rhombohedral HgZnSSe in R3m, rhombohedral, biaxial ε∥ = -1.5%, (0001) plane
functional: LDA
cell volume per atom: 23 Å³/atom

triclinic NiC2N2S2 in P-1, triclinic
functional: r2SCAN+rVV10
cell volume per atom: 16 Å³/atom
measured: NiC2N2S2 (C2/m): volume 15.96 Å³/atom (2 K, diffraction)